DFT results

Task: estimate the DFT (PBE) result for CuPt-ordered GaP₀.₅As₀.₅ (uniaxial strain ε = +1.6% along [0001]).
Answer: computed band gap 0.59 eV
As measured, unstrained GaP0.5As0.5 (alloy, F-43m) has a band gap of 2.0 eV (300 K).

Task: estimate the DFT (PBE) result for C₂HfSiV₂ (P3m1, #156) ((0001) biaxial strain, ε∥ = -3.6%, ε⊥ = 0).
Answer: mean distance to the nearest neighbour 2.144 Å, shortest distance from C to its first shell of neighbours 1.985 Å and longest distance from C to its first shell of neighbours 2.177 Å

Task: estimate the PBE+D3(BJ) result for hexagonal LaBr3 (P63/m).
Answer: computed smallest direct gap 3.165 eV
Experiment gives LaBr3 (P63/m) a band gap of 5.9 eV.

Task: estimate the PET-OMat-S (machine-learned potential) result for LiMgP (P4/nmm, #129).
Answer: energy of formation -0.64 eV/atom

Task: estimate the PET-OMAD-S (machine-learned potential) result for Ta₃W₂ (Fmmm, #69) (uniaxial strain ε = -2% along [100]).
Answer: volume 16.7 Å³/atom

Task: estimate the SCAN result for a sheet of TlI (+4.5% biaxial strain in its plane).
Answer: energy relative to the unstrained cell 20.54 meV/atom and mean in-plane stress, positive in tension 1.022 N/m

Q: What does DFT (PBE) give for Ca₃O₉Sn₂Zr (Cmmm, #65) (remark: doubtful)?
A: The hole mass (harmonic mean over directions) is 1.221 m_e.

Q: What does DFT (PBE) give for Ga₆Hf₃V₂ (Pmmn, #59)?
A: The volume is 16.9 Å³/atom.

Task: estimate the DFT (PBEsol) result for CHf₂ (R-3m, #166).
Answer: density 12.82 g/cm³, mean distance to the nearest neighbour 2.252 Å, lattice constant a 3.256 Å, lattice constant c 15.62 Å and mean distance from the Hf site to its 3 nearest neighbours 2.252 Å

Q: What does PET-OMat-S (machine-learned potential) give for WMo3N4 (C2/m) (+3% uniaxial strain along [010])?
A: The volume is 10.2 Å³/atom.

Q: What does PBE0@PBE give for Ca2CdSnCl8 (P4mm)?
A: The computed band gap is 3.71 eV.

Q: What does DFT (PBE) give for Co₃NiSi₄ (R3, #146) ((0001) biaxial strain, ε = -3%)?
A: The volume is 10.6 Å³/atom.

Task: estimate the PBE0@PBE result for ordered Hf₀.₇₅Zr₀.₂₅O₂ (Cmmm, #65) (external pressure of 5 GPa).
Answer: computed smallest direct gap 6.185 eV

Q: What does DFT (LDA) give for AlHO₂ (Cmc2₁, #36) ((010) biaxial strain, ε = -0.8%)?
A: The computed smallest direct gap is 5.314 eV.

Q: What does DFT (r2SCAN) give for N₂PbTi (R-3m, #166) (external pressure of 15 GPa)?
A: The density of states within about 0.2 eV of the Fermi level is 0.115 states/eV per atom.

Task: estimate the DFT (r2SCAN) result for a two-dimensional crystal of PtS₆TiZr (+1.5% in-plane biaxial strain).
Answer: mean distance to the nearest neighbour 2.440 Å, height between the outermost atoms 2.793 Å, shortest distance from S to its first shell of neighbours 2.421 Å and longest distance from S to its first shell of neighbours 2.574 Å